First-principles data

According to r²SCAN, N on O's site in amorphous In-Ga-Zn oxide (In:Ga:Zn = 1:3:2) (at an O site originally bonded to Ga at 1.84 Å, Ga at 1.85 Å, Zn at 1.99 Å) (remark: a learned potential made the glass; not checked against measurements, and a related check on crystals missed; one site in one model) has a ΔE for filling V_O with ½N2 (q = 0 → -1, E_F = E_CBM, negative if favorable) of -0.02 eV and a ΔE for filling V_O with ½N2 (q = +2 → -1, E_F = E_CBM, negative if favorable) of -0.32 eV.
According to ωB97M-V//ωB97X-D3(BJ), gaseous TeF3 (name: tellurium trifluoride) has an energy of the relaxed cation relative to the cation at the neutral geometry of -2.22 eV and an anion relaxation energy (E_relaxed − E_neutral geometry) of -0.29 eV.
At the r2SCAN + T-matrix and Boltzmann transport level, substitutional Pd on the Si site in 4H-silicon carbide (4H structure, defect on Si_h with net charge -1 and 3 unpaired electrons, carrier scattering not included, 1e20 defects per cm³) (remark: this method missed its lab check on dopants that give free carriers; leaves out scattering by the defect's spin or reorientation) shows a ⟨τ_ph-def⁻¹⟩ at 2 THz (mass difference only) of 0.69 ns⁻¹, a ⟨τ_ph-def⁻¹⟩ at 3 THz (mass difference only) of 5.1 ns⁻¹, a ⟨τ_ph-def⁻¹⟩ at 4 THz (mass difference only) of 31 ns⁻¹, a ⟨τ_ph-def⁻¹⟩ at 6 THz (mass difference only) of 370 ns⁻¹, a ⟨τ_ph-def⁻¹⟩ at 8 THz (mass difference only) of 86 ns⁻¹ and a ⟨τ_ph-def⁻¹⟩ at 12 THz (mass difference only) of 63 ns⁻¹.
According to GGA-PBEsol, erbium- and fluorine-doped TiO2 anatase (1 Er in place of titanium and 1 F in place of oxygen in 8 formula units) (lowest-energy configuration found, zero stress, space group Cm, ideal anatase axes with a ≤ b) (remark: the same calculation in r2SCAN+rVV10 missed its lab check; functionals disagree on whether it's polar; the cell is polar, so this may be a frozen ferroelectric's response) has a soft-mode frequency along the a axis of 125 cm-1, a wavenumber of the soft transverse optical phonon polarised along b of 32 cm-1, a frequency of the c-polarised soft phonon of 253 cm-1, a relative weight of the soft mode in the phonon part of the permittivity (E ∥ a) of 0.15, a proportion of the ionic dielectric response along b arising from the soft phonon of 0.48 and a proportion of the ionic dielectric response along c arising from the soft phonon of 0.11.
At the LAK on r2SCAN geometries level, an O atom (neighbours Ga at 1.83 Å (which has 4 O), Zn at 2.00 Å (4 O), Zn at 2.04 Å (4 O), Ga at 2.21 Å (4 O); 3.37 Å from the defect) at an O vacancy (charge +1; the missing O was bonded to 2 Ga and 1 Zn; nearest metals Ga at 1.8 Å, Zn at 2.0 Å, Ga at 2.7 Å, Ga at 3.5 Å and Ga at 3.6 Å) in amorphous oxide of Ga and Zn in the atomic ratio 1:1 (remark: not checked against measurements; a learned potential made the glass; this form is never the stable one in HSE06) shows a ¹⁷O isotropic hyperfine coupling constant of -43.0 MHz, a ¹⁷O hyperfine coupling A_xx (smallest-magnitude principal value) of -34.8 MHz, an intermediate-magnitude ¹⁷O A-tensor principal component of -35.1 MHz and a principal ¹⁷O hyperfine coupling constant of largest magnitude of -59.1 MHz.
According to r2SCAN+rVV10 on rescaled rev-vdW-DF2 geometries, Si-terminated CoSi2(111) with one Co atom 0.7 Å below the surface replaced by Ga (Ga displaced from the lattice site after relaxation) (remark: the same calculation in rev-vdW-DF2 missed its lab check on pure metals; the thin clean slab is slightly more stable with its upper planes slid) has a substitution energy of Ga for Co (Ga referenced to gas-phase GaH3 minus 3/2 H2, Co to ferromagnetic bulk Co) of -0.72 eV and an E_seg (vs. equivalent site 3.8 Å deep, negative when this site is preferred) of -1.27 eV.
At the ωB97X-D3(BJ) level, CuCl + CH4 → CuH(CH3)Cl (gas phase, oxidative addition) (remark: a species has a lower, rearranged form) shows an internuclear distance R(C-H) of the ruptured bond in the reaction product of 3.35 Å, a BO_Mayer(C–H) of the broken bond in the product of 0.00, an interatomic distance R(Cu-C) of the newly created bond in the product of 2.09 Å, a Mayer bond order (MBO) of the newly formed Cu–C bond in the product of 0.57, an interatomic distance R(Cu-H) of the newly created bond in the product of 1.53 Å and a Mayer bond order (MBO) of the newly formed Cu–H bond in the product of 0.77.
At the r2SCAN+rVV10 level, a freestanding Hf0.5Zr0.5O2 membrane with (001) faces and 4 cation layers, derived from the polar oIII polymorph (Pca2_1) (polar c axis, layer-by-layer Hf/Zr ordering, coverage of 2 H2O on each face with 1 H⁺ relocated from the positive to the negative face, both per 26 Å²) (remark: not checked against measurements) shows an avg. bond length (cation layer no. 1 from the +P surface) of 2.137 Å, an avg. bond length (cation layer no. 2 from the +P surface) of 2.141 Å, an avg. bond length (cation layer no. 3 from the +P surface) of 2.141 Å and an avg. bond length (cation layer no. 4 from the +P surface) of 2.138 Å.
At the r²SCAN level, H_i in a-Ga-Zn-O (Ga:Zn = 5:1) (E_F at CBM, ½H2 as reference state, 174-atom structure no. 3) (remark: a learned potential made the glass; not checked against measurements) shows a ΔE_f of the most stable configuration among the sites, q = +1 of -0.61 eV and a defect formation energy at the lowest-energy site (q = -1, only the hydride counted for q = -1) of 0.28 eV.
According to rev-vdW-DF2, Al_1 on clean GaAs(110) (unreacted on the surface) (remark: the same calculation in r2SCAN+rVV10 missed its lab check) has an adatom binding energy E_b, free-atom reference (positive = bound) of 2.16 eV.
At the ωB97M-V//ωB97X-D3(BJ) level, gaseous Fe(CO) (name: carbonyliron) (remark: a ground state's spin is unsure) shows a Fe 4s contribution to the orbital from which the electron is removed in vertical ionisation of 72 %, a C 2s contribution to the orbital from which the electron is removed in vertical ionisation of 10 %, a fraction of the orbital vacated by vertical ionization not spanned by the occupied free-atom shells of 15 % and a root-mean-square orbital radius r_rms of the electron removed by vertical ionization of 1.7 Å.
At the r2SCAN-D4//ωB97X-D3(BJ) level, the gas-phase metathesis of SnCl4 with SiH3N(CH3)2 to form Sn(N(CH3)2)Cl3 and SiH3Cl (remark: not checked against measurements) shows an enthalpy of activation at 298 K (singlet pathway, from separated reactants) of 25.8 kJ mol⁻¹.
At the scalar-relativistic Hartree-Fock level, a pair of neutral Ar and Kr atoms in vacuum (pair energy minus the sum of the isolated-atom energies, lowest state found) (remark: the same calculation in r2SCAN missed its lab check on noble gases' repulsion below 80 eV) shows an E_int at R = 1.8 Å of 12.82 eV, an E_int at R = 2 Å of 7.104 eV, an E_int at R = 2.2 Å of 3.856 eV, an E_int at R = 2.4 Å of 2.059 eV, an E_int at R = 2.6 Å of 1.085 eV and an E_int at R = 2.8 Å of 0.565 eV.
When ZnAg (Pm-3m) is measured, a = 3.156 Å (diffraction). According to RPBE, B2 ZnAg has a unit-cell parameter a of 3.2279 Å.
At the LAK on r2SCAN geometries level, an O atom (bonded to 2 In and 1 Ga; 2.47 Å from the defect) at interstitial H (charge +1; as a hydroxyl; nearest metals Ga at 2.4 Å, Ga at 2.6 Å, In at 2.7 Å, In at 2.8 Å and In at 2.8 Å) in InGaZnO4 in the amorphous phase (remark: such values missed their lab check; a learned potential made the glass) shows a NQCC C_Q for ¹⁷O of 5.11 MHz.
According to rev-vdW-DF2//r2SCAN+rVV10, MoO2Cl2 adsorbed on a full inhibitor layer of (dimethylamino)trimethylsilane (bound by SiMe3(NMe2) → SiC3H9* + C2H6N*; 1.3 per nm²) on bare C54-TiSi2(001) slab (in-plane cell area 1.57 nm²) (remark: not checked against measurements; the slab has a lower form) has a molecular ΔE_ads (negative for binding) of -4.53 eV.
According to r2SCAN+rVV10, t-Hf0.5Zr0.5O2:Gd (P42/nmc) with 12.5% Gd on the cation sublattice and 3.12% charge-compensating V_O on the O sublattice (epitaxially strained to the (001) plane of the polar phase at -2% biaxial strain, in its own lowest-energy orientation, single Hf14Zr14Gd4O62 SQS) (remark: not checked against measurements; the tetragonal cell is distorted, and is tetragonal only on average; nearer to cubic than to tetragonal) has a mean optical dielectric constant of 4.82.
According to RPBE//r2SCAN+rVV10, the reaction Sc* + 3 F* + Zn(C2H5)2(g) → Sc vacancy + ScF2(C2H5)(g) + ZnF(C2H5)(g) at a top Sc atom (originally bonded to 5 F) on ScF3(100) at its fivefold site (1.62 nm² slab cell) (remark: r2SCAN+rVV10 missed its lab check on which materials etch; the vacancy's form may be peculiar to r2SCAN+rVV10) has an overall reaction energy per atom removed of 5.93 eV.
According to LAK, Be3Ta (R-3m, no. 166) (relaxed using the r2SCAN functional) has an a-axis ρ₀λ figure of merit in the constant-mean-free-path approximation of 17.3 ×10⁻¹⁶ Ω m², a (ρ₀λ)_c, constant mean free path of 20.7 ×10⁻¹⁶ Ω m² and a ratio λ/⟨σ⟩ of mean free path to direction-averaged conductivity (constant λ) of 18.3 ×10⁻¹⁶ Ω m².
At the DFT-LDA level, wurtzite AlN with La on 16.7% of the cation sites ((0001) film at +3% biaxial strain, one quasi-random Al40La8N48 cell, single domain) (remark: the same calculation in r2SCAN+rVV10 missed its lab check) shows a piezoelectric strain coefficient d33,f of a clamped thin film, normal to the film plane of 7.78 pm/V.
According to HSE06 on r2SCAN+rVV10 geometries, wurtzite GaN with Sc on 41.7% of the cation sites ((0001) film at +1% biaxial strain, one quasi-random Ga28Sc20N48 cell) (remark: this method missed its lab check) has a theoretical electronic band gap (counting any defect levels) of 3.65 eV.
At the transition-state theory on optB88-vdW//r2SCAN+rVV10 level, the reaction [C4H9S]* + Hf(MeCp)2Me2 → Me* + [C4H9S]Hf(MeCp)2Me (Hf(MeCp)2Me2 = dimethylbis(methylcyclopentadienyl)hafnium) at a full inhibitor layer of butanethiol (bound by BuSH + OH* → C4H9S* + H2O; 3.3 per nm²) on amorphous HfO2 with 6.7 OH per nm² (1.19 nm² cell, gas at 10 Pa) (remark: not checked against measurements; an unconfirmed saddle; one patch of a glass that a learned potential made; with estimated vibrations) shows an Arrhenius E_a of the reaction from the adsorbed state at 250 °C of 1.47 eV, a lg(k/s⁻¹) for the reaction starting from the adsorbed state, 250 °C of -3.2 and a log10 of the reaction probability per surface collision at 250 °C of -12.2.
At the transition-state theory on PBE0-D3(BJ) with Lindemann falloff level, the gas-phase reaction CH3NHCN → CH2NCN + H2 (remark: the same calculation in ωB97M-V missed its lab check on main-group rates) shows a log10 k (s⁻¹) at 300 °C in 100 Pa N2 of -22.2.
At the r2SCAN+rVV10 level, N2O adsorbed on bare β-Si3N4(0001) (coverage 0.67 per nm², intact) (remark: the surface is metastable, as it has a lower form) shows a surface deformation energy of 1.57 eV, an adsorbate contribution to the deformation energy of 4.09 eV, an adsorbate-surface interaction energy E_int at the adsorbed geometry of -8.26 eV, a nonlocal correlation contribution to the adsorption energy (dispersion) of -0.22 eV, a zero-point vibrational energy difference upon adsorption of 0.07 eV and a maximum harmonic frequency of the adsorbate of 1403 cm-1.